Simulation summary

SevenNet-0+D3(BJ) (machine-learned potential) predicts that lead zirconium oxide (P4mm, #99) (biaxially strained by +1.2% in the (100) plane) has a volume per atom of 15.1 Å³ per atom. Experiment gives unstrained PbZrO3 (Pbam) a volume of 14.25 Å³/atom (300 K, diffraction). PBEsol gives 10H-silicon carbide (P3m1, #156) (at p = 15 GPa) a computed minimum direct band gap of 3.010 eV. Measurements on SiC (cubic, F-43m) at ambient pressure find a smallest direct gap of 6.0 eV (300 K).